DFT results

We ran DFT-PBEsol on Ba2Ac2O4IBr (Amm2, No. 38) and found that its transverse wave speed c_T in a polycrystalline solid is 1.607 km s⁻¹ and its Debye temperature (elastic) is 181.5 K.
We ran DFT-HSE06 on cobalt diarsenide (CoAs2) (P21/c, No. 14) ([010] axis strained uniaxially by -1%) and found that its theoretical direct gap E_g,dir is 0.388 eV. As measured, unstrained CoAs2 (P21/c) has a band gap of 0.35 eV (thermal gap, approximate).
We ran DFT-HSE06 on CdSnSSe (R-3m, No. 166) and found that its cell volume per atom is 24 Å^3/atom.
We ran PET-MAD-S 1.6+D3(BJ) (machine-learned potential) on Hg3ZnS2Te2 (Amm2) and found that its VRH shear modulus G is 15.79 GPa, its Hill-averaged Young's modulus is 42.94 GPa, its Γ-point frequency of the computational cell's topmost phonon branch is 263.2 cm⁻¹, its Poisson's ratio from the Hill-averaged bulk and shear moduli is 0.360, its polycrystalline longitudinal sound velocity is 3.154 km s⁻¹ and its transverse wave speed c_T in a polycrystalline solid is 1.476 km s⁻¹.
We ran DFT-HSE06 on NaLiBaSnO4 (I-4, No. 82) (remark: doubtful: it includes the strain energy of another functional's geometry) and found that its enthalpy of mixing ΔH_mix from the I-42m end members Li2BaSnO4 and Na2BaSnO4 is -12.30 meV atom⁻¹.
When AgSeO3 (P21/m, No. 11) is calculated with HSEsol, the m_e* is 1.12 m_e.
We ran DFT-HSE06 on In2AlGaSe6 (P1, No. 1) (6 GPa) and found that its theoretical bandgap energy is 2.0 eV.
We ran DFT-HSE06 on LaInS2 (R-3m, No. 166) and found that its theoretical bandgap energy is 2.2 eV.
When Ba2SrMg2As4 (C2/m) is calculated with DFT-r2SCAN, the Γ-point frequency of the computational cell's topmost phonon branch is 273.7 cm⁻¹ and the enthalpy of mixing ΔH_mix from the C2/m end members Ba3Mg2As4 and Sr3Mg2As4 is -13.06 meV atom⁻¹.
When Ti4S2Se5Te (P3m1, No. 156) is calculated with r2SCAN+rVV10, the wavenumber of the lowest-lying optical phonon at the Brillouin zone centre (negative if imaginary) is 19.77 cm⁻¹.
When Ca2CdI6 (C2/m, No. 12) is calculated with DD-RSH-CAM, the theoretical bandgap energy is 4.4 eV.
When NbCdGa2 (P4/mmm, No. 123) (at the lattice parameters of HfCdGa2) is calculated with DFT-PBEsol (remark: without LO-TO splitting), the maximum zone-center phonon frequency (no LO-TO splitting) is 192 cm⁻¹.
We ran DFT-r2SCAN on ordered HfIn0.5Ga0.5 (Amm2, No. 38) and found that its formation energy is -0.3 eV/atom.
We ran DFT-r2SCAN on Pb4SSe2Te (Cmmm, No. 65) and found that its cell volume per atom is 30 Å^3/atom.
We ran r2SCAN+D3(BJ) on TeSe2 (C2, No. 5) (remark: without LO-TO splitting) and found that its maximum zone-center phonon frequency (no LO-TO splitting) is 199 cm⁻¹.
We ran DFT-r2SCAN on Na2MgBrClI2 (Immm, No. 71) and found that its formation energy is -1.7 eV/atom.
When Li2Ba2SbBi (P-6m2) is calculated with DFT-HSE06, the cell volume per atom is 32 Å^3/atom.
When 1T-ZrTe2 (P-3m1) (+4.5% uniaxial strain along [1-100], other dimensions held) is calculated with DFT (LDA), the wavenumber of the lowest-lying optical phonon at the Brillouin zone centre (negative if imaginary) is 101.0 cm⁻¹.
We ran HSE12s on HfPt5 (Cmmm, No. 65) and found that its cell volume per atom is 16 Å^3/atom.
When AlSiCN (P3m1, No. 156) (biaxial ε_∥ = -1.2%, (0001) plane) is calculated with DFT-PBEsol, the theoretical bandgap energy is 3.1 eV.
When VOCl (C2/m) is calculated with r2SCAN+D3(BJ), the max. atomic spin moment m_s is 1.627 μB. Measurements on VOCl (Pmmn) find an ordered moment of 1.3 μB (for V, roughly, at 2 K, by neutron diffraction, on a powder).
We ran DFT-PBEsol on Sc4P3S (Cmmm, No. 65) and found that its electronic density of states near the Fermi level (within about 0.2 eV) is 0.213 states/eV per atom, its VRH shear modulus G is 72.45 GPa, its Hill-averaged Young's modulus is 176.9 GPa, its Poisson's ratio from the Hill-averaged bulk and shear moduli is 0.221, its polycrystalline longitudinal sound velocity is 7.555 km s⁻¹ and its transverse wave speed c_T in a polycrystalline solid is 4.520 km s⁻¹.
We ran PET-OMAD-S (machine-learned potential) on NbV2Mo (F-43m, No. 216) and found that its wavenumber of the lowest-lying optical phonon at the Brillouin zone centre (negative if imaginary) is 179.0 cm⁻¹.
When L12 CrNi3 is calculated with DFT-r2SCAN, the total magnetic moment per atom is 0.5 μ_B/atom.